- Li4Fe4As3Bi (space group P4mm), magnetic moments reversed on every other (100) plane: DFT (PBEsol) mean atomic volume 15 Å3/atom
- SnZrF6, sheet, -0.5% biaxial strain in its plane: DFT (PBEsol) electron affinity 2.0 eV
- IrCeAs (space group P63/mmc): PET-OMat-S (machine-learned potential) GH 18.99 GPa, E_Hill 54.22 GPa, c11 198.8 GPa, c12 187.0 GPa, c13 74.61 GPa, c33 136.6 GPa
- NiCoW4 (space group R-3m): DFT (PBEsol) magnetic moment 0.2 μB/atom
- HgTe (space group F-43m): PET-OMAD-S (machine-learned potential) mean atomic volume 35 Å3/atom; vs expt.: volume = 33.50 Å³/atom (diffraction)
- Cs6ZnSnTe6 (space group Cm): r2SCAN meta-GGA (remark: doubtful: it includes the strain energy of another functional's geometry) E_form -1.0 eV/atom
- TiSeTe (space group P3m1): PBE+D3(BJ) mean atomic volume 23 Å3/atom
- SeBr (space group Aea2), at 6 GPa: r2SCAN meta-GGA calculated bandgap energy 0.5 eV